Computed values

HSE06 hybrid DFT run on perovskite NaCoF3 finished: calculated Eg (direct) = 5.12 eV, calculated density = 3.88 g cm⁻³, formation energy ΔEcp relative to the most competing phases = -9 meV per atom
r²SCANh run on MoSb2O8 [P21] finished: calculated Eg (direct) = 2.66 eV, calculated density = 6.00 g cm⁻³, formation energy ΔEcp relative to the most competing phases = 42 meV per atom
HSE06 hybrid DFT run on InTe [C2/m] finished: calculated Eg (direct) = 1.38 eV, calculated band gap with SOC = 1.29 eV; vs experimental value: InTe (I4/mcm): band gap 0.22 eV (polycrystal, optical absorption); InTe (tetragonal TlSe-type, I4/mcm): band gap 0.4 eV (77 K, scanning tunnelling spectroscopy)
r²SCAN+U run on Ac2Zn2O5 [Pnma] finished: calculated Eg (direct) = 1.64 eV
HSE06 hybrid DFT run on ZrCl3 (zirconium trichloride) [C2/m] finished: calculated Eg (direct) = 1.46 eV
HSE06 hybrid DFT run on Mg2AlGe2P5 [P2_1] finished: calculated Eg (direct) = 2.21 eV, calculated band gap with SOC = 2.10 eV
HSE06 hybrid DFT run on NaMg2GaTe4 [I-4] finished: calculated Eg (direct) = 2.24 eV, calculated band gap with SOC = 1.97 eV
HSE06 hybrid DFT run on Cs4Ga3BTe8 [Cc] finished: calculated Eg (direct) = 1.87 eV
HSE06 hybrid DFT run on CsAl5Sb4Te2 [I-4m2] finished: calculated Eg (direct) = 1.73 eV, calculated band gap with SOC = 1.54 eV
r²SCANh run on AgIn(SO4)2 [C2/m] finished: calculated Eg (direct) = 4.27 eV, calculated density = 4.25 g cm⁻³, formation energy ΔEcp relative to the most competing phases = 3 meV per atom
HSE06 hybrid DFT run on SrTi4(AsO4)6 [R-3] finished: calculated Eg (direct) = 4.91 eV
HSE06 hybrid DFT run on MgBeSc2O5 [Pbam] finished: calculated Eg (direct) = 5.94 eV
HSE06 hybrid DFT run on Cs6PdI4 [R-3c] finished: calculated Eg (direct) = 1.76 eV, calculated band gap with SOC = 1.74 eV
HSE06 hybrid DFT run on RaAgBiTe3 [Cmcm] finished: calculated Eg (direct) = 1.74 eV, calculated band gap with SOC = 0.52 eV
HSE06 hybrid DFT run on Li2B3C2N [Cmcm] finished: calculated Eg (direct) = 2.07 eV
HSE06 hybrid DFT run on Mg4Al11O20 [R-3m] finished: calculated Eg (direct) = 2.65 eV
HSE06 hybrid DFT run on ordered In0.5Al0.5Se [I4/mcm] finished: calculated Eg (direct) = 0.32 eV, calculated band gap with SOC = 0.10 eV
HSE06 hybrid DFT run on K2PdSi5S12 [I4/mcm] finished: calculated Eg (direct) = 3.16 eV
HSE06 hybrid DFT run on MgHgTe2 [R3m] finished: calculated Eg (direct) = 1.03 eV, calculated band gap with SOC = 0.73 eV
HSE06 hybrid DFT run on LuBi3O6 [I-42m] finished: calculated Eg (direct) = 3.41 eV
HSE06 hybrid DFT run on LaSiTe3 [R-3] finished: calculated Eg (direct) = 1.73 eV, calculated band gap with SOC = 1.51 eV
r2SCAN meta-GGA run on NaSr3Hf2Ta3N10 [P1] finished: calculated Eg (direct) = 1.61 eV
HSE06 hybrid DFT run on VSbO4 [I41/amd] finished: calculated Eg (direct) = 2.41 eV
HSE06 hybrid DFT run on Cs2Mg2S3 [C2/m] finished: calculated Eg (direct) = 3.51 eV